formula  space group  system  method  remark  result  measured
Nb3Fe2Ni  I4/mmm  -  SevenNet-l3i5 (machine-learned potential)  -  volume 14.6 A^3/atom  -
In4Al2Sb3As3  P-4m2  -1.2% biaxial strain in the (001) plane  PBEsol  -  volume 29.2 A^3/atom  -
CoCu3Al  I4mm  -  EAM (force field)  -  volume 12.8 A^3/atom  -
S  P-1  at 0.5 GPa  HSE06+D3(BJ)  -  calculated Eg (direct) 3.285 eV  -
CaZrPb2O6  F-43m  -  SevenNet-l3i5 (machine-learned potential)  -  lowest zone-centre optic mode frequency (negative when imaginary) -210.9 cm^-1  -
Ta4TiVFe2  P4/mmm  -  rMS-RPBEl  doubtful: it includes the strain energy of another functional's geometry  formation energy per atom -0.08 eV per atom  -
Ru3Co  Immm  -  MACE-MPA-0 (machine-learned potential)  -  formation energy per atom 0.37 eV per atom  -
C5H10N10O2  P-1  -  HISS  -  calculated band-gap energy 5.13 eV  -
Ta3Nb2MoC6  P3m1  -  LDA  -  N(E) within ~0.4 eV of EF 0.396 states/eV per atom  -
CuAuSn6  R-3  -  SG4  -  volume 23.6 A^3/atom  -
MgHg5Se6  R32  -  r2SCAN  -  calculated density 7.172 g/cm³; avg. NN distance rNN 2.620 Å; lattice parameter along the a axis 7.807 Å; cell parameter along the c axis 19.75 Å; average distance from the Hg site to its 5 nearest neighbors 2.932 Å  -
Na3GaI4  I4/mmm  -  AM05  -  volume 34.6 A^3/atom  -
wolframite-type ScTaO4  P2/c  -  HSE06  -  calculated Eg (direct) 5.760 eV  -
TiNi6Si  P4/mmm  -  r2SCAN  -  N(E) within ~0.2 eV of EF 0.426 states/eV per atom; shear modulus (VRH average) 107.8 GPa; Hill-averaged Young's modulus 278.9 GPa; C11 322.8 GPa; C12 170.3 GPa; C13 184.1 GPa  -
SmCo3B2  P6/mmm  -3.6% uniaxial strain along [0001]  OFR2  -  volume 10.6 A^3/atom  unstrained SmCo3B2 (P6/mmm): volume = 11.29 Å³/atom (diffraction)
IrCo2  P-3m1  +2.4% biaxial strain in the (0001) plane, other dimensions held  LDA  -  N(E) within ~0.4 eV of EF 1.383 states/eV per atom; largest atomic spin magnetic moment 1.550 Bohr magnetons  -
Au4Bi3Sb  I4/mmm  -  PBEsol  -  volume 24.3 A^3/atom  -
SnSe  I4/m  -0.8% biaxial strain in the (001) plane  HSE06  -  calculated band-gap energy 1.58 eV  SnSe (Pnma): band gap = 0.92 eV (single crystal, grown by chemical vapour transport)
Cr8Co  I4/mmm  +2.4% uniaxial strain along [100]  MEAM (force field)  -  volume 11.9 A^3/atom  -
C54H58Sn2  P-1  -  PET-OMAD-S+D3(BJ) (machine-learned potential)  -  volume 9.0 A^3/atom  -
Na2MnF6  P-31m  spins ferromagnetic  r²SCAN+rVV10  -  formation energy per atom -2.93 eV per atom  -
BaGa2B2O7  Cmcm  -  r2SCAN  -  calculated Eg (direct) 4.814 eV  -
NiAs-type AlAs  P63/mmc  -2% biaxial strain in the (0001) plane  PBEsol  -  volume 17.7 A^3/atom  unstrained AlAs (F-43m): volume = 22.67 Å³/atom (diffraction)
Ga2B2As3Sb  P3m1  -  r2SCAN  -  incompressibility 82 GPa  -